Simulation summary

L12 Pt3Cd by HSE06 => mean density of states in a window of roughly ±0.2 eV centred on EF 0.776 states/eV per atom
HfZrAl4 (space group F-43m) by HSE06 => mean density of states in a window of roughly ±0.2 eV centred on EF 0.232 states/eV per atom, shear modulus (VRH average) 102.8 GPa, Hill Young's modulus EH 241.3 GPa, elastic modulus C11 270.8 GPa, elastic modulus C12 49.39 GPa, elastic modulus C44 97.90 GPa
trigonal TiSnTe4 (space group P3m1), +1.5% biaxial strain in the (0001) plane by LDA => mean density of states in a window of roughly ±0.2 eV centred on EF 0.580 states/eV per atom, elastic strain energy 2.401 meV atom⁻¹, mean in-plane stress (negative in compression) 1.124 GPa
tetragonal La3AuGa2 (space group P4/mmm) by LDA (remark: doubtful) => mean density of states in a window of roughly ±0.2 eV centred on EF 1.031 states/eV per atom
tetragonal MgCeSn (space group I4/mmm) by HSE06 => mean density of states in a window of roughly ±0.2 eV centred on EF 0.327 states/eV per atom, spin polarization around the Fermi energy 16.58 %, maximum local spin moment 1.052 μ_B [observed: MgCeSn (Pnma): ordered moment = 1.45 μB (for Ce, 2 K, neutron powder diffraction)]
VGa (space group Cmcm), -1.5% biaxial strain in the (001) plane by PBEsol => mean density of states in a window of roughly ±0.2 eV centred on EF 0.515 states/eV per atom, ⟨vF⟩ 2.848 10⁵ m/s, elastic strain energy 4.865 meV atom⁻¹, mean in-plane stress (negative in compression) -4.022 GPa
tetragonal W2TaMo3 (space group P4mm) by LDA => mean density of states in a window of roughly ±0.2 eV centred on EF 0.480 states/eV per atom
triclinic WMo2 (space group P-1), -1.5% biaxial strain in the (010) plane by HISS => mean density of states in a window of roughly ±0.2 eV centred on EF 0.338 states/eV per atom, elastic strain energy 12.80 meV atom⁻¹, mean in-plane stress (negative in compression) -8.636 GPa
tetragonal Mg2LaPd2 (space group I4/mmm) by HSE03 => mean density of states in a window of roughly ±0.2 eV centred on EF 0.433 states/eV per atom
tetragonal LaRuSi3 (space group I4mm) by r2SCAN => mean density of states in a window of roughly ±0.2 eV centred on EF 0.354 states/eV per atom
tetragonal Re2CoAl3 (space group P4/mmm) by LDA => mean density of states in a window of roughly ±0.2 eV centred on EF 0.793 states/eV per atom
trigonal Ta3VW2C3 (space group P3m1) by optB86b-vdW => mean density of states in a window of roughly ±0.2 eV centred on EF 0.413 states/eV per atom
orthorhombic MgRuSn (space group Pmmm), on the lattice of MgRuGa by r2SCAN+SOC => mean density of states in a window of roughly ±0.2 eV centred on EF 0.367 states/eV per atom
hexagonal ScPtGa (space group P-62m) by r2SCAN => mean density of states in a window of roughly ±0.2 eV centred on EF 0.604 states/eV per atom
orthorhombic WMoRhRu (space group Pmmm) by WC => mean density of states in a window of roughly ±0.2 eV centred on EF 0.795 states/eV per atom, ⟨vF⟩ 5.704 10⁵ m/s
trigonal Lu3N2 (space group P-3m1) by mBEEF => mean density of states in a window of roughly ±0.2 eV centred on EF 0.301 states/eV per atom